| formula | symmetry | case | method | remark | result | lab value |
|---|---|---|---|---|---|---|
| SnO2 | Fd-3m | - | SevenNet-l3i5 (machine-learned potential) | - | bulk modulus 82 GPa | SnO2 (P42/mnm): bulk modulus 212.3 GPa (single crystal, 298 K, ultrasonic pulse superposition) |
| Y7LuC3N | No. 160 | at p = 4.5 GPa | hybrid DFT (HSE06) | - | density of states within about 0.4 eV of the Fermi energy 0.462 states/eV per atom | - |
| HfMnPt2 | No. 123 | - | PET-OMat-S (machine-learned potential) | - | bulk modulus 149 GPa | - |
| UBi2 | P4/nmm | - | rVV10 | not the ground state | magnetization M 0.74 μB per atom | - |
| Nb2Pt2Se5Te3 | P3m1 | - | rVV10+SOC | - | density of states within about 0.4 eV of the Fermi energy 0.519 states/eV per atom | - |
| Ag4Ru5 | No. 139 | - | DFT (PBEsol) | - | E_f 0.19 eV per atom | - |
| MoN (molybdenum mononitride) | No. 62 | - | MS1 | - | density of states within about 0.2 eV of the Fermi energy 0.372 states/eV per atom; relative energy E_rel (reference: P63/mmc structure) -15.96 meV atom⁻¹ | - |
| CaAsS3 | No. 148 | - | r2SCAN+D3(BJ) | - | calculated smallest direct gap 2.519 eV | - |
| WMo3Se8 | No. 187 | ε_biax = -1% in the (0001) plane | GFN1-xTB (tight binding) | doubtful: it relaxed to a cell whose proportions differ from the given one's by over 8% | cell volume per atom 19.4 Å^3/atom | - |
| HfO2 (hafnium oxide) | No. 29 | uniaxial [001] strain of -0.75% | mBJ | - | calculated band gap 6.08 eV | unstrained HfO2 (phase not stated): band gap 5.68 eV (approximate value) |
| C8H7ClO2Ru | No. 2 | - | r2SCAN+D3(BJ) | - | cell volume per atom 11.5 Å^3/atom | - |
| MnFeZrGe2 | No. 119 | ε_biax = +3% in the (110) plane | DFT (PBEsol) | doubtful | strain energy per atom 23.38 meV atom⁻¹ | - |
| Mn2FeZnC | No. 123 | - | DFT (PBEsol) | - | magnetization M 1.16 μB per atom | - |
| NaCdF3 | Pm-3m | - | hybrid DFT (HSE06) | - | calculated smallest direct gap 6.471 eV; optical transition energy (median) 14.17 eV | - |
| FePt4Pd4 | No. 139 | - | DFT (PBEsol) | - | magnetization M 0.58 μB per atom | - |
| ZrPd2In | Fm-3m | - | hybrid DFT (HSE06) | - | density of states within about 0.2 eV of the Fermi energy 0.515 states/eV per atom; avg. Fermi velocity v_F 5.398 10⁵ m/s | - |
| C18H8S4 | No. 14 | - | HSE06+D3 | - | cell volume per atom 12.1 Å^3/atom | volume 12.03 Å³/atom (296 K, diffraction) |
| Tl2SnSe3 | No. 2 | - | DFT (PBEsol) | - | hole effective mass m_h* harmonically averaged over directions 0.322 mₑ | - |
| TiVSi | No. 129 | - | hybrid DFT (HSE06) | - | cell volume per atom 14.2 Å^3/atom | - |
| infinite-layer CaCuO2 | - | - | LAK | - | calculated band gap 0.00 eV | band gap 1.5 eV |
| Hf3Fe4Al | No. 166 | - | PET-OMat-S (machine-learned potential) | - | Voigt–Reuss–Hill shear modulus 86.51 GPa; aggregate Young's modulus Y (VRH) 221.6 GPa; elastic stiffness coefficient c11 279.6 GPa; elastic stiffness coefficient c12 107.5 GPa; elastic stiffness coefficient c13 120.4 GPa; elastic stiffness coefficient c33 261.6 GPa | - |
| K4NiPdTe4 | No. 12 | - | DFT (PBEsol) | - | cell volume per atom 31.0 Å^3/atom | - |
| Cd2In3MnS8 | No. 166 | - | DFT (r2SCAN) | - | optical reflectance for 589 nm light 19.66 %; index of refraction at 589 nm 2.580; extinction coefficient at 589 nm 0.168; index of refraction at 193 nm 2.272; extinction coefficient at 193 nm 1.844 | - |
| MgCu2SiSSe3 | No. 1 | P1 site ordering, fraction of unlike pairs = 67% | hybrid DFT (HSE06) | - | cell volume per atom 21.4 Å^3/atom | - |